DFT results

AgF6Si (P-1, #2), 2D sheet, 1 ML by vdW-DF-cx -> work function 8.66 eV
(11-20)-oriented CSi3 surface (R3m, #160), t_film = 5.1 Å by PBE -> work function 5.02 eV
CaBi2, (001) film, about 9 Å thick by vdW-DF-cx -> work function 3.68 eV
(11-20)-oriented ordered Hf0.75Ti0.25C surface (R-3m, #166), t_film = 4.8 Å by LDA -> work function 3.99 eV
iridium ditelluride (IrTe2) (C2/m, #12), (001) facet, t_film = 9.0 Å by r2SCAN -> work function 4.60 eV [experimental value: IrTe2 (P-3m1): work function 5.3 eV (single crystal, (001) face, 298 K, photoemission secondary-electron edge)]
(0001)-oriented hexagonal close-packed titanium surface, t_film = 9.2 Å by PBEsol -> work function 4.55 eV [experimental value: work function 4.6 eV ((0001) face)]
(110)-oriented C2NbTi surface (P4/mmm, #123), t_film = 8.8 Å by r2SCAN -> work function 3.80 eV
(110)-oriented AlCoCu surface (F-43m, #216), t_film = 5.8 Å by PBE (remark: doubtful) -> work function 4.28 eV
(001)-oriented rocksalt indium nitride surface (Fm-3m, #225), t_film = 13.9 Å by PBE -> work function 4.14 eV
tin monoselenide (SnSe), thin film exposing the (110) face, roughly 11 Å in thickness, outermost Se sites occupied by S by HSE06 (remark: doubtful: the k-mesh, or the interpolation on it, may be too coarse) -> work function 4.03 eV
Hf2Zr2N3 (R3m), (11-20) surface, 4.8 Å film by PBE -> work function 3.31 eV
(110)-oriented CoFe surface (Pm-3m, #221), t_film = 9.9 Å by PBE -> work function 4.11 eV